Calculated properties

- ZrSiO4 in F-43m: mBEEF volume per atom 23.0 Å³/atom [experimental value: ZrSiO4 (I41/amd): volume 10.93 Å³/atom (diffraction)]
- AlB2N3 in P63mc: DFT-PBEsol volume per atom 7.4 Å³/atom
- Ca3SSe2 in P-3m1, at 2 GPa: WC calculated direct gap E_g,dir 2.793 eV
- TaNbW6 in P4/mmm: DFT-r2SCAN (remark: without LO-TO splitting) top zone-centre optical mode 258 cm-1
- NbTi3Si4 in Pmm2: DFT-r2SCAN E_form -0.44 eV/atom
- Na2MgCdAs2 in P-4m2: DFT-r2SCAN E_form -0.65 eV/atom
- MgCdSeS in Pc: optPBE-vdW E_mix (ref. MgCdSe2 and MgCdS2, both Pc) 23.31 meV/atom
- TiNiCuSi2 in I-4m2: DFT-PBEsol (remark: without LO-TO splitting) top zone-centre optical mode 568 cm-1
- ScIrGa2 in Cmcm, 1.5 GPa: DFT-PBEsol volume per atom 16.2 Å³/atom
- Ba2OS in R-3m: RPA@r²SCAN E_form -2.57 eV/atom
- AlPS4 in I-4: MS-PBEl (remark: doubtful) directionally averaged hole effective mass (harmonic mean) 0.980 m0
- Zr6GaSb in Pm-3, on the lattice of Ta6GaSb: DFT-PBEsol room-temperature resistivity 58.1 μΩ-cm
- Tl2HSBr in P4mm, at the lattice parameters of Tl2HSI: DFT-r2SCAN calculated direct gap E_g,dir 2.198 eV
- Mg5SSe4 in Immm, +3.6% uniaxial strain along [010], other dimensions held: DFT-PBEsol E(ε) − E(0) 8.941 meV/atom, stress along the uniaxial loading direction (positive for tension) 3.835 GPa
- Mg3Au2Zn in Cmmm: DFT-PBEsol (remark: without LO-TO splitting) top zone-centre optical mode 270 cm-1
- Sc3GaN in Pm-3m: DFT-r2SCAN DOS within ~0.4 eV of E_F 0.427 states/eV per atom
- TaAu2 in P63/mmc: PET-OMat-S (machine-learned potential) G_VRH 44.59 GPa, Young's modulus (Voigt–Reuss–Hill average) 123.9 GPa, elastic modulus C11 270.1 GPa, elastic modulus C12 179.5 GPa, elastic modulus C13 118.5 GPa, elastic modulus C33 311.8 GPa
- MgAg2SiSe4 in I-4: r²SCAN+rVV10 E_form -0.60 eV/atom
- Mg5S3SeTe in Imm2, +2.25% shear deformation between [100] and [010]: vdW-DF-cx E(ε) − E(0) 0.424 meV/atom, shear stress component 0.237 GPa
- Co2PdAl3 in P4/mmm: AM05 E_form -0.70 eV/atom
- MgHgZn3Se5 in R3m: r²SCAN+D3(BJ) directionally averaged hole effective mass (harmonic mean) 0.330 m0
- TiCuAl3 in I4mm: optB88-vdW (remark: doubtful: the average over energy may be far from the value at the Fermi level itself, and can even change the other way) DOS within ~0.2 eV of E_F 0.464 states/eV per atom
- ScCoIr2B2 in Cccm, -2% biaxial strain in the (010) plane: DFT-PBEsol lowest zone-center optical phonon frequency (negative if imaginary) -79.29 cm-1
- NaBaYWO6 in F-43m: WC calculated bandgap 2.39 eV
- Na2LaBiTe3S in Pm: DFT-r2SCAN mean bond length at the Te site for 6-fold coordination 3.230 Å, mean bond length at the S site for 6-fold coordination 3.033 Å
- orthorhombic TiNiSi in Pnma: DFT (LDA) DOS within ~0.4 eV of E_F 0.512 states/eV per atom
- CrIn2SbO8 in Cmmm: DFT-HSE06 E_form -1.44 eV/atom
- AgAlF6 in R-3: SevenNet-0 (machine-learned potential) E_form -2.15 eV/atom
- MgBe3S2Te2 in R3m: DFT-HSE06 calculated direct gap E_g,dir 1.769 eV, directionally averaged hole effective mass (harmonic mean) 0.393 m0
- SiGeO4 in P1, 2 GPa: DFT-HSE06 (remark: without LO-TO splitting) top zone-centre optical mode 1131 cm-1
- monoclinic HfO2 in P21/c, +3.38% shear deformation between [001] and [010]: DFT-r2SCAN ε_s 17.6 [experimental value: unstrained HfO2 (monoclinic, P21/c): static permittivity 17]
- Ir3Si in P4/mmm: MACE-MPA-0 (machine-learned potential) G_VRH 123.8 GPa, Young's modulus (Voigt–Reuss–Hill average) 330.4 GPa, elastic modulus C11 514.3 GPa, elastic modulus C12 226.0 GPa, elastic modulus C13 247.8 GPa, elastic modulus C33 527.6 GPa